crystal  symmetry  system  method  remark  result  lab value
HgO  P3221  +0.75% uniaxial strain along [1-100]  r²SCAN+D3(BJ)-ATM  -  volume 16.5 Å3/atom  unstrained HgO (Imm2): volume 16.13 Å³/atom (diffraction)
AgCrS2  R3m  -1% [0001] uniaxial strain  r²SCAN  -  mean lateral strain ε_lat 0.355 %  -
NbTiSiGe  Pmmm  -  PBEsol  -  volume 15.6 Å3/atom  -
rh-In2O3  -  +3% [0001] uniaxial strain, lateral dimensions fixed  PBEsol  -  avg. NN distance rNN 2.148 Å; minimum first-shell distance around In 2.148 Å; longest In–neighbour distance in the first coordination sphere 2.273 Å  -
SnSi5Ge6  Cm  -0.5% uniaxial strain along [010]  PBEsol  doubtful: the gap is so narrow that the bands may be inverted  directionally averaged hole effective mass (harmonic mean) 0.121 m₀  -
GeBi2Se2Te2  I-4m2  -  SevenNet-l3i5 (machine-learned potential)  -  volume 30.4 Å3/atom  -
ordered CdSe0.375Te0.625  Pm  Pm-ordered, unlike-pair fraction 54%  r²SCAN  -  computed energy gap 0.84 eV  -
hexagonal close-packed Zn  -  -  PBEsol  -  volume 14.0 Å3/atom  volume 15.21 Å³/atom (diffraction)
HgCdSeTe  I-4m2  -  PBEsol+D3(BJ)  -  computed energy gap 0.00 eV  -
Sn4S2TeSe  Pm  (001)-plane biaxial strain: +1.2%  rVV10  -  longest S–neighbour distance in the first coordination sphere 2.735 Å; lattice strain perpendicular to the (001) planes -0.833 %  -
Mo2SSe2Te  P3m1  +1.5% (0001) biaxial strain, out-of-plane dimension fixed  HSE06@PBE  -  computed energy gap 0.81 eV  -
InGaAlP3  Imm2  +3% (001) biaxial strain, out-of-plane dimension fixed  LDA  -  electron band mass 0.08 m₀  -